[DFT-r2SCAN] tetragonal Ag5F8Sr in I-4m2, no. 119: average volume per atom = 15 Å^3/atom
[DFT-r2SCAN] hexagonal Rh6Sb4Sc in P-6m2, no. 187: average volume per atom = 18 Å^3/atom
[r2SCAN+rVV10] monoclinic Na2Np3Se6Tl in C2/m, no. 12: average volume per atom = 28 Å^3/atom
[DFT-r2SCAN] cubic CoCrGaNi in F-43m, no. 216: average volume per atom = 12 Å^3/atom
[r2SCAN+rVV10] C12H9AuCl3N3 in P-1: average volume per atom = 12 Å^3/atom
[DFT-r2SCAN] tetragonal Mg2ZnZr2 in I4/mmm, no. 139: average volume per atom = 21 Å^3/atom
[DFT-r2SCAN] tetragonal Au4Ba2Ga3Sn in P-4m2, no. 115: average volume per atom = 24 Å^3/atom
[DFT-r2SCAN] orthorhombic divanadium pentoxide in Pbam, no. 55: average volume per atom = 14 Å^3/atom; vs experiment: V2O5 (Pmmn): volume = 12.91 Å³/atom (diffraction)